Computed values

Q: What does r²SCAN+rVV10 give for NaPS₂ in Cc?
A: The magnetization M is 0.00 μ_B/atom.

Q: What does r²SCAN+rVV10 give for LuTe in P-6m2 (remark: the magnetic order is undecided)?
A: The magnetization M is 0.40 μ_B/atom.

As measured, SeO2 (P42/mbc) has a volume of 14.58 Å³/atom (139 K, diffraction).
Task: estimate the r²SCAN+rVV10 result for γ-SeO2 in Pmc21.
Answer: volume per atom 13.9 Å³/atom

Q: What does r2SCAN give for SnGeTe₂ in R3m?
A: The theoretical band gap is 0.53 eV.